{"compound": "cubic sodium chlorate", "method": "r2SCAN+D3", "bulk modulus [GPa]": 34, "measured": "bulk modulus = 24.6 GPa (isothermal)"}
{"compound": "zircon-type terbium orthovanadate", "method": "vdW-DF-cx", "volume [Å³/atom]": 13, "measured": "volume = 13.58 Å³/atom (diffraction)"}
{"compound": "rock salt caesium hydride", "method": "B3LYP", "calculated band gap [eV]": 3.8, "measured": "band gap = 4.4 eV (at zero pressure)"}
{"compound": "rhombohedral diantimony tritelluride", "method": "revPBE", "remark": "it relaxed far from the starting structure", "volume [Å³/atom]": 46, "measured": "volume = 31.97 Å³/atom (302 K, diffraction)"}
{"compound": "A15 V3Si", "space_group": "Pm-3n", "method": "r2SCAN+rVV10", "isotropic shear modulus [GPa]": 88.3, "isotropic Young's modulus [GPa]": 232, "isotropic Poisson's ratio": 0.315, "elastic constant C11 [GPa]": 344, "elastic constant C12 [GPa]": 143, "elastic constant C13 [GPa]": 143, "measured": "Young's modulus = 213 GPa (ultrasonic), Poisson's ratio = 0.298, C11 = 287.3 GPa (A15, single crystal, 298 K), C12 = 120.9 GPa (A15, single crystal, 298 K)"}
{"compound": "sylvanite (AuAgTe4)", "method": "rev-vdW-DF2", "remark": "without LO-TO splitting", "top optical phonon [cm-1]": 162, "measured": "highest zone-centre phonon = 158 cm⁻¹ (300 K, polarized Raman)"}
{"compound": "SnTiRh2", "space_group": "#139", "method": "rVV10", "volume [Å³/atom]": 16}
{"compound": "B2 LaMg", "space_group": "Pm-3m", "method": "RPBE", "volume [Å³/atom]": 32, "measured": "volume = 31.05 Å³/atom (diffraction)"}
{"compound": "Cr3B4", "space_group": "#71", "method": "GGA-PBE", "net moment [μB/atom]": 0.0}
{"compound": "rutile NiF2", "space_group": "P42/mnm", "method": "PBE0", "calculated least direct gap [eV]": 6.77, "measured": "band gap = 9.0 eV"}
{"compound": "CdCl2", "space_group": "R-3m", "method": "vdW-DF2", "calculated least direct gap [eV]": 2.96, "measured": "band gap = 6.4 eV (single crystal, near-normal-incidence reflectance)"}
{"compound": "Li2WO6Te", "space_group": "#14", "method": "GGA-PBE", "lattice constant b [Å]": 13.284, "lattice constant c [Å]": 8.609, "cell angle β [degrees]": 125.00}